First-principles data

formula; space group; functional; cell volume per atom [Å³/atom]; experimental value
ordered Zr0.5Ti0.5I2; Cm; r2SCAN+D3(BJ); 31.1; -
NdCoSb2; P4/nmm; MACE-MPA-0 (machine-learned potential); 23.6; -
HfScZr6Sb4P4; Cm; r²SCAN; 21.2; -
Cd2Si; Fm-3m; MS-PBEl; 22.1; -
HgCu2SbS4; Fmm2; PET-OMat-S (machine-learned potential); 22.5; -
Mg12Ag2AlGa; Cmmm; GGA-PBEsol; 20.5; -
Sc4Ru3Ga; R-3m; SevenNet-l3i5 (machine-learned potential); 17.0; -
HHgOF; Pmn2_1; GGA-PBEsol; 12.4; HHgOF (P212121): volume 12.59 Å³/atom (diffraction)
ordered Hf0.25Zr0.75S2; R-3m; HSE06+D3; 23.6; -
WRh5; Amm2; r2SCAN+SOC; 14.0; -
dysprosium vanadate (DyVO4); I4_1/amd; PET-OMat-S+D3(BJ) (machine-learned potential); 13.5; volume 13.42 Å³/atom (diffraction)
MgGe2O5; C2/c; rigid-ion Morse (force field); 11.4; -
ZnGeSe; P3m1; vdW-DF3-opt2; 19.8; -
Ir7Rh2; P-31m; PET-MAD-S 1.6 (machine-learned potential); 14.2; -
Sr2AlInBi4; Pmma; GGA-PBEsol; 29.2; -
cupric oxide (CuO); Fm-3m; vdW-DF3-opt2; 9.3; CuO (C2/c): volume 10.11 Å³/atom (diffraction)
MgIrLi2; Fmmm; LDA; 13.8; -
Nb3Te; Pm-3n; AM05; 17.8; -
BaSrSnTiO6; F-43m; LDA; 12.6; -
Co3PdNi3; I4mm; r²SCAN; 11.3; -
CuNiZn2Ge; P2/m; r²SCAN; 13.9; -
LaRu2AlO6; Pmn2_1; r²SCAN; 11.0; -
OsGe; P2_13; SevenNet-0 (machine-learned potential); 14.8; -
Na2ScSbSe4; P2/m; SG4; 23.9; -
CuAlTe2; I-42d; PET-OMat-S (machine-learned potential); 28.0; -
Co6CuPd; Pmm2; GGA-PBEsol; 11.1; -
ordered Sn0.125Ge0.125Si0.75; P-42m; r²SCAN; 22.1; -
Pd2Ni2AsP; P4mm; HSE; 13.3; -
Cs2PdTe2; Immm; GGA-PBEsol; 37.1; -
TiPdNiAu; I-4m2; EAM (force field); 15.4; -
Ti5Sn; Cmmm; PET-OMat-S (machine-learned potential); 17.9; -
ordered Ta0.5Nb0.5P2; P1; PET-OMat-S (machine-learned potential); 16.2; -